Computed values

HSEsol gives Sn2CuKTe3 (space group P6_3mc) a calculated minimum direct energy gap of 1.01 eV, a bandgap calculated with spin–orbit coupling (SOC) of 0.81 eV, a mass per unit volume of 5.64 g/cm^3 and an E_hull (compound itself excluded from the hull) of 22 meV/atom.
HSE predicts that RhCsTe2 (space group P6_3/mmc) has a calculated minimum direct energy gap of 1.26 eV.
HSE predicts that Ti2HfO6 (space group P2_1/c) (non-spin-polarized) has a calculated minimum direct energy gap of 4.21 eV and a mass per unit volume of 6.61 g/cm^3.
HSE gives AcKTe2 (space group Fd-3m) a calculated minimum direct energy gap of 2.41 eV and a bandgap calculated with spin–orbit coupling (SOC) of 2.12 eV.
HSE predicts that AlSbO4 (space group P-42_1m) has a calculated minimum direct energy gap of 1.68 eV, a mass per unit volume of 5.79 g/cm^3 and an E_hull (compound itself excluded from the hull) of 37 meV/atom.
r²SCAN predicts that TiP2O7 (space group Pa-3) has a calculated minimum direct energy gap of 3.35 eV.
HSE gives CoBO3 (space group P-31c) a calculated minimum direct energy gap of 3.49 eV.
HSE gives TlAgBi2SnSe2S3 (space group P3m1) a calculated minimum direct energy gap of 0.48 eV.
r²SCAN predicts that ordered SnSe0.5S0.5 (space group Pmn2_1) has a calculated minimum direct energy gap of 1.42 eV.
r2SCAN+rVV10 gives CdCsSb (space group P6_3/mmc) a calculated minimum direct energy gap of 0.47 eV.
HSE gives chalcopyrite CdSnAs2 (space group I-42d) a calculated minimum direct energy gap of 0.22 eV, a mass per unit volume of 5.57 g/cm^3 and an E_hull (compound itself excluded from the hull) of -63 meV/atom. As measured, it has a band gap of 0.26 eV and a density of 5.72 g/cm³ (chalcopyrite).
HSE predicts that CdTl2SiTe4 (space group I-42m) has a calculated minimum direct energy gap of 1.21 eV, a mass per unit volume of 6.73 g/cm^3 and an E_hull (compound itself excluded from the hull) of 2 meV/atom. In the lab, CdTl2SiTe4 (I-42m) shows a density of 7.075 g/cm³ (tetragonal, X-ray density).
HSE gives LaAsF (space group Cmce) a calculated minimum direct energy gap of 0.56 eV.
HSE gives TaRbO3 (space group R3m) a calculated minimum direct energy gap of 4.51 eV.
HSE gives MoNaO2 (space group P-1) a calculated minimum direct energy gap of 2.00 eV, a mass per unit volume of 5.98 g/cm^3 and an E_hull (compound itself excluded from the hull) of 37 meV/atom.
HSE gives InSc3O6 (space group R-3) a calculated minimum direct energy gap of 5.84 eV.
HSE predicts that ordered Mg0.75Zn0.25O (space group Cm) has a calculated minimum direct energy gap of 4.35 eV.
r2SCAN+U predicts that ReCuO4 (space group I-4) has a calculated minimum direct energy gap of 2.21 eV and a bandgap calculated with spin–orbit coupling (SOC) of 2.13 eV.
HSE gives MoLiO2 (space group F-43m) a calculated minimum direct energy gap of 3.02 eV, a mass per unit volume of 6.27 g/cm^3 and an E_hull (compound itself excluded from the hull) of 48 meV/atom.
HSE predicts that Zn2SrAs2 (space group P-3m1) has a calculated minimum direct energy gap of 1.15 eV.
HSE gives PtNiS2Br2 (space group P-3m1) a calculated minimum direct energy gap of 1.90 eV.
HSE gives WMoSe4 (space group P-6m2) a calculated minimum direct energy gap of 1.69 eV. As measured, WMoSe4 (alloy, P63/mmc) has a smallest direct gap of 1.56 eV (optical absorption at room temperature).
HSE predicts that Be2CuBS4 (space group I-42m) has a calculated minimum direct energy gap of 3.51 eV, a mass per unit volume of 3.22 g/cm^3 and an E_hull (compound itself excluded from the hull) of 0 meV/atom.
HSE predicts that ordered Ga0.5Al1.5O3 (space group P-1) has a calculated minimum direct energy gap of 5.94 eV. As measured, Ga0.5Al1.5O3 (alloy, R-3c) has a band gap of 7.88 eV (film, XPS energy-loss onset).
HSE predicts that Th3N4 (space group I-43d) has a calculated minimum direct energy gap of 2.79 eV, a bandgap calculated with spin–orbit coupling (SOC) of 2.36 eV, a mass per unit volume of 11.36 g/cm^3 and an E_hull (compound itself excluded from the hull) of 111 meV/atom. In the lab, Th3N4 (Al4C3 type, R-3m) shows a density of 10.54 g/cm³ (298 K, X-ray density, X-ray powder diffraction). In the lab, Th3N4 (R-3m) shows a band gap of 1.7 eV.
HSE predicts that MnGe3O8 (space group Immm) has a calculated minimum direct energy gap of 2.50 eV.
HSEsol gives GeSe2 (space group P4_2/nmc) a calculated minimum direct energy gap of 1.24 eV and a mass per unit volume of 5.01 g/cm^3. When GeSe2 (P21/c) is measured, the band gap is 2.5 eV (crystalline). When GeSe2 (amorphous) is measured, the density is 4.16 g/cm³ (293 K).
HSE predicts that ZnTlRbSiTe4 (space group I222) has a calculated minimum direct energy gap of 2.35 eV, a bandgap calculated with spin–orbit coupling (SOC) of 1.93 eV, a mass per unit volume of 5.63 g/cm^3 and an E_hull (compound itself excluded from the hull) of 23 meV/atom.
HSE predicts that RuBi3O7 (space group P-1) has a calculated minimum direct energy gap of 1.43 eV, a mass per unit volume of 8.73 g/cm^3 and an E_hull (compound itself excluded from the hull) of -11 meV/atom.
HSE gives Al3MgNOF12 (space group Cm) a calculated minimum direct energy gap of 4.46 eV.
B3LYP predicts that ZnCN2 (space group I-4m2) has a calculated minimum direct energy gap of 5.23 eV and a mass per unit volume of 3.21 g/cm^3.
HSE predicts that BeZn2Se2Br2 (space group P-4m2) has a calculated minimum direct energy gap of 3.56 eV, a mass per unit volume of 4.50 g/cm^3 and an E_hull (compound itself excluded from the hull) of 44 meV/atom.